First-principles data

crystal  symmetry  case  functional  remark  result  measured
Be12Pd  I4/mmm  Cd substituting for Pd (Cd_Pd), site fraction 1/4  HISS  -  electronic DOS in a window of about ±0.4 eV centered on the Fermi energy 0.159 states/eV per atom  -
antiperovskite Sr3SnO  Pm-3m  -  HSE06  -  calculated Eg 0.22 eV  -
ZrPtSe2Te2  P-3m1  Bi substituting for Pt (Bi_Pt), site fraction 1/4  r²SCAN+rVV10  -  electronic DOS in a window of about ±0.4 eV centered on the Fermi energy 0.319 states/eV per atom  -
CsFeGaF6  P312  -  r²SCAN  -  maximum site-projected spin moment 3.606 μ_B  -
Sn5S8Se2  P-3m1  -  HSE06+D3(BJ)  -  calculated maximum gap around the Fermi energy 1.526 eV; calculated HOMO-LUMO gap 1.526 eV  SnS1.6Se0.4 (alloy, P-3m1): optical gap 1.9 eV (300 K, piezoreflectance)
La4YSn3  I4/mcm  -  r²SCAN  -  calculated Eg 0.00 eV  -
Sc6SnGeN  F-43m  -  r²SCAN  -  electronic DOS in a window of about ±0.4 eV centered on the Fermi energy 1.013 states/eV per atom; mixing enthalpy with respect to Fm-3m Sc6Sn2N and Fm-3m Sc6Ge2N 9.818 meV per atom  -
Y3NbRu4  P4/mmm  -  r²SCAN  -  electronic DOS in a window of about ±0.4 eV centered on the Fermi energy 0.478 states/eV per atom  -
Si3GeSn2  P3m1  As substituting for Sn (As_Sn) (site 1 of 4), site fraction 1/12  PBEsol  -  electronic DOS in a window of about ±0.4 eV centered on the Fermi energy 0.202 states/eV per atom  -
Ti3Mo2Pt  P4/mmm  -  PBEsol  -  ΔEf -0.43 eV/atom  -
La2Pd4ZnAl3  C222  -  r²SCAN  -  electronic DOS in a window of about ±0.4 eV centered on the Fermi energy 0.641 states/eV per atom  -
Sc3CoAg2  Cmmm  -  LDA  doubtful: it includes the strain energy of another functional's geometry  ΔEf -0.33 eV/atom  -